## zircon-type holmium orthovanadate
r2SCAN results
remark: 4f levels left out
computed band gap: 3.3 eV
experiment: band gap = 3.79 eV (optical absorption)

## triclinic C10H4Fe2O7S (P-1, triclinic)
r2SCAN+rVV10 results
computed band gap: 2.7 eV

## triclinic C10H13Cl2NO4 (P-1, triclinic)
HSE06 results
computed band gap: 2.2 eV

## Cu4Ga3AlSe8 (P1)
HSE06 results
computed band gap: 1.6 eV

## CrTiN (P4/nmm)
HSE06 results
computed band gap: 0.0 eV

## tetragonal CoGaO6Te (P42nm, tetragonal)
HSE06 results
computed band gap: 3.3 eV

## orthorhombic BCsFeO11P3 (Pnma, orthorhombic)
r2SCAN+U results
computed band gap: 3.0 eV

## monoclinic La4S4Te3 (C2/m, monoclinic)
r2SCAN+rVV10 results
computed band gap: 2.0 eV

## monoclinic Ni(NH3)4(SCN)2 (C2/m, monoclinic)
HSE06 results
computed band gap: 5.1 eV

## monoclinic O9PtV3 (C2/c, monoclinic)
HSE06 results
computed band gap: 0.0 eV

## tetragonal Ni2VZn (P4/mmm, tetragonal)
r2SCAN results
computed band gap: 0.0 eV

## rruffite (Ca2Cu(AsO4)2·2H2O)
HSE06 results
computed band gap: 4.4 eV

## orthorhombic LuRbS3Zn (Cmcm, orthorhombic)
r2SCAN+rVV10 results
computed band gap: 3.0 eV

## tetragonal Cl5Fr2OW (I4mm, tetragonal)
r2SCAN+U+rVV10 results
computed band gap: 3.0 eV

## orthorhombic IO2U (Cmcm, orthorhombic)
r2SCAN+rVV10 results
computed band gap: 0.8 eV

## orthorhombic NSc3Zn (Cmmm, orthorhombic)
r2SCAN results
computed band gap: 0.0 eV

## C6H16Cl2N12O (Cmc21)
r2SCAN+rVV10 results
computed band gap: 4.7 eV

## triclinic AgBr6Tl2V (P-1, triclinic)
HSE06 results
computed band gap: 2.3 eV

## monoclinic Ag2Cr2MnS6 (C2/m, monoclinic)
HSE06 results
computed band gap: 1.1 eV

## Rb4AmF10 (C2/m)
r2SCAN results
computed band gap: 1.0 eV

## monoclinic I5Li3Tl2 (C2/m, monoclinic)
HSE06 results
computed band gap: 3.6 eV

## tetragonal OOsPPa (P4/nmm, tetragonal)
HSE06 results
computed band gap: 0.6 eV

## tetragonal As2Ca2OSr2 (I4/mmm, tetragonal)
GW (G₀W₀@r2SCAN) results
computed band gap: 2.3 eV

## tetragonal GaNbNiRu (I-4m2, tetragonal)
r2SCAN results
computed band gap: 0.0 eV